matlockite-type BaBrF (P4/nmm): theory against experiment

C44. Calculations give 17.94 GPa with PET-OMAD-S (machine-learned potential), 19.83 GPa with PBEsol and 22 GPa with r2SCAN+rVV10. In the lab it is 20.9 GPa (sound velocities).

C66. Calculations give 27.6 GPa with r2SCAN+rVV10. Experiment gives 24.7 GPa (sound velocities).

Bulk modulus. Calculations give 41 GPa with r2SCAN, 45 GPa with r2SCAN+rVV10, 43 GPa with PBEsol and 39.72 GPa with PET-OMAD-S (machine-learned potential). Experiment gives 42 GPa (powder, high-pressure X-ray diffraction).